Calculated properties

1. ZrTiO4 (Pc): DFT (LDA) theoretical direct gap Eg,dir 2.891 eV [experiment: ZrTiO4 (alloy, Pbcn): band gap = 3.65 eV (diffuse reflectance at room temperature)]
2. Ga2Si2O7 (#227), in the unit cell of In2Si2O7: r²SCAN0+SOC theoretical direct gap Eg,dir 4.301 eV
3. NaMgSb (#129): DFT (LDA) theoretical direct gap Eg,dir 1.139 eV
4. Cu2SiS3 (#44): hybrid DFT (HSE06) theoretical direct gap Eg,dir 1.172 eV [experiment: Cu2SiS3 (Cc): band gap = 2.56 eV (powder)]
5. tetragonal rutile SnO2, uniaxial ε_[001] = +3.6%, ε⊥ = 0: r²SCANh theoretical direct gap Eg,dir 2.100 eV [experiment: unstrained SnO2 (tetragonal, P42/mnm): band gap = 3.6 eV]
6. B2Ga2Al3As7 (R3m): hybrid DFT (HSE06) theoretical direct gap Eg,dir 0.994 eV
7. chalcopyrite AgAlS2, +2% [001] uniaxial strain: vdW-DF-C09 theoretical direct gap Eg,dir 2.045 eV [experiment: unstrained AgAlS2 (I-42d): band gap = 3.13 eV (single crystal, room-temperature gap)]
8. GeSiO4 (#109): evGW@r²SCAN theoretical direct gap Eg,dir 6.715 eV